[DFT (PBE)] NaSn2 [Fmmm]: N(E) within ~0.2 eV of E_F = 0.432 states/eV per atom, Fermi-surface average of v_F = 9.085 10⁵ m/s, energy relative to the I4/mmm phase = 16.69 meV per atom
[AM05] WGeO₄ [P4/mmm]: N(E) within ~0.2 eV of E_F = 0.534 states/eV per atom
[PBE+D4] AlAg [C2/m], +0.5% biaxial strain in the (100) plane: N(E) within ~0.2 eV of E_F = 0.355 states/eV per atom, Fermi-surface average of v_F = 9.472 10⁵ m/s, energy relative to the unstrained structure = 0.309 meV per atom, mean in-plane stress σ_∥ (positive = tensile) = 0.517 GPa
[DFT (PBEsol)] NbTi₃Si₂Ge₂ [Pmmm], +1.5% uniaxial strain along [010] (remark: doubtful: the k-mesh, or the interpolation on it, may be too coarse): N(E) within ~0.2 eV of E_F = 0.617 states/eV per atom
[DFT (PBEsol)] La₃Sc [Imm2] (remark: doubtful: the average over energy may be far from the value at the Fermi level itself, and can even change the other way): N(E) within ~0.2 eV of E_F = 1.718 states/eV per atom
[r2SCAN meta-GGA] GeHfCSn [P3m1]: N(E) within ~0.2 eV of E_F = 0.469 states/eV per atom
[DFT (PBE)] CoNi₂Cu [P4mm], -1% biaxial strain in the (001) plane: N(E) within ~0.2 eV of E_F = 1.111 states/eV per atom, Fermi-surface average of v_F = 2.588 10⁵ m/s, spin polarization P close to the Fermi level = -64.39 %, maximum atom-resolved spin moment = 1.699 Bohr magnetons, energy relative to the unstrained structure = 1.663 meV per atom, mean in-plane stress σ_∥ (positive = tensile) = -2.324 GPa
[PBE+D3(BJ)] NbWSe₄ [P-6m2]: N(E) within ~0.2 eV of E_F = 0.459 states/eV per atom
[DFT (PBEsol)] Y₂InAs₃ [P-6m2], on the lattice of Y2GaAs3: N(E) within ~0.2 eV of E_F = 0.208 states/eV per atom
[DFT-LDA] PtCu₂Al [R3m]: N(E) within ~0.2 eV of E_F = 0.244 states/eV per atom
[PBE+D3(BJ)] Al₂Te₃ [P-3m1], +2.4% uniaxial strain along [11-20], other dimensions held: N(E) within ~0.2 eV of E_F = 0.329 states/eV per atom, energy relative to the unstrained structure = 3.926 meV per atom, longitudinal stress in uniaxial tension (+) or compression (−) = 1.998 GPa
[DFT (PBE)] Mn3RuSn4 [R3], at 4 GPa: N(E) within ~0.2 eV of E_F = 0.507 states/eV per atom, maximum atom-resolved spin moment = 2.623 Bohr magnetons
[vdW-DF-C09] La2AuGe3Si3 [Amm2], at 1 GPa: N(E) within ~0.2 eV of E_F = 0.263 states/eV per atom
[LAK] Hf3W3Ga2 [R32], +1.5% biaxial strain in the (0001) plane, other dimensions held: N(E) within ~0.2 eV of E_F = 0.848 states/eV per atom
[DFT-LDA] CsCl-type YZn, +1% biaxial strain in the (111) plane: N(E) within ~0.2 eV of E_F = 1.178 states/eV per atom, Fermi-surface average of v_F = 2.763 10⁵ m/s, energy relative to the unstrained structure = 1.769 meV per atom, mean in-plane stress σ_∥ (positive = tensile) = 1.405 GPa
[DFT-LDA] CaPd₂As₂ [I4/mmm]: N(E) within ~0.2 eV of E_F = 0.360 states/eV per atom
[r2SCAN meta-GGA] LaCrGe3 [P63/mmc], +1.5% uniaxial strain along [11-20]: N(E) within ~0.2 eV of E_F = 0.409 states/eV per atom, spin polarization P close to the Fermi level = 35.75 %, maximum atom-resolved spin moment = 2.393 Bohr magnetons; vs expt.: unstrained LaCrGe3 (hexagonal BaNiO3-type, P63/mmc): ordered moment 1.22 μB (for Cr, neutron diffraction)
[DFT (PBE)] PdNi₃Si₄ [Pm], -0.75% biaxial strain in the (001) plane: N(E) within ~0.2 eV of E_F = 0.269 states/eV per atom
[DFT-LDA] SnCuO₂ [P4mm]: N(E) within ~0.2 eV of E_F = 0.487 states/eV per atom, Fermi-surface average of v_F = 3.032 10⁵ m/s
[r2SCAN meta-GGA] MnZn [Pm-3m], +2% biaxial strain in the (110) plane: N(E) within ~0.2 eV of E_F = 0.454 states/eV per atom, Fermi-surface average of v_F = 6.742 10⁵ m/s, spin polarization P close to the Fermi level = -39.60 %, maximum atom-resolved spin moment = 3.908 Bohr magnetons; vs expt.: unstrained Mn0.50Zn0.50 (alloy, β1, CsCl type, Pm-3m): ordered moment 3.4 μB (for Mn, canted, total Mn moment, neutron diffraction)
[DFT-LDA] Ca₂SnPBr₃ [P4/mmm], +1.5% uniaxial strain along [100]: N(E) within ~0.2 eV of E_F = 0.132 states/eV per atom
[PBE+D3(BJ)] PtTeSe [P3m1]: N(E) within ~0.2 eV of E_F = 0.343 states/eV per atom, Fermi-surface average of v_F = 5.452 10⁵ m/s
[optB88-vdW] HfZrTiN3 [P3m1], +1.2% biaxial strain in the (0001) plane: N(E) within ~0.2 eV of E_F = 0.363 states/eV per atom
[r2SCAN meta-GGA] NbSSe [P-6m2]: N(E) within ~0.2 eV of E_F = 0.869 states/eV per atom
[DFT (PBE)] TiFeH₂ [Pmma]: N(E) within ~0.2 eV of E_F = 0.715 states/eV per atom, spin polarization P close to the Fermi level = -13.06 %, maximum atom-resolved spin moment = 1.005 Bohr magnetons, energy relative to the Cmmm phase = 29.82 meV per atom
[DFT (PBE)] TiN, +1.6% biaxial strain in the (111) plane: N(E) within ~0.2 eV of E_F = 0.421 states/eV per atom, Fermi-surface average of v_F = 7.007 10⁵ m/s, energy relative to the unstrained structure = 8.333 meV per atom, mean in-plane stress σ_∥ (positive = tensile) = 8.356 GPa
[SCAN] SbBN₂ [P-6m2]: N(E) within ~0.2 eV of E_F = 0.382 states/eV per atom
[revPBE] FeCoPtNi [Pmmm]: N(E) within ~0.2 eV of E_F = 0.744 states/eV per atom, spin polarization P close to the Fermi level = -57.04 %, maximum atom-resolved spin moment = 3.014 Bohr magnetons
[DFT (PBEsol)] Fe₂Pd [P-3m1]: N(E) within ~0.2 eV of E_F = 1.085 states/eV per atom, Fermi-surface average of v_F = 2.701 10⁵ m/s, spin polarization P close to the Fermi level = -72.78 %, maximum atom-resolved spin moment = 2.723 Bohr magnetons
[r2SCAN meta-GGA] ordered Si₂.₅Ge₀.₅C₂ [P3m1]: N(E) within ~0.2 eV of E_F = 0.150 states/eV per atom
[BLYP] L12 AuCu₃ [Pm-3m]: N(E) within ~0.2 eV of E_F = 0.294 states/eV per atom
[r2SCAN meta-GGA] CuFe [P-6m2]: N(E) within ~0.2 eV of E_F = 0.559 states/eV per atom, Fermi-surface average of v_F = 4.700 10⁵ m/s, spin polarization P close to the Fermi level = -48.97 %, maximum atom-resolved spin moment = 2.843 Bohr magnetons; vs expt.: Fe0.5Cu0.5 (alloy, Fm-3m): ordered moment 2.35 μB (for Fe, low-temperature saturation magnetization)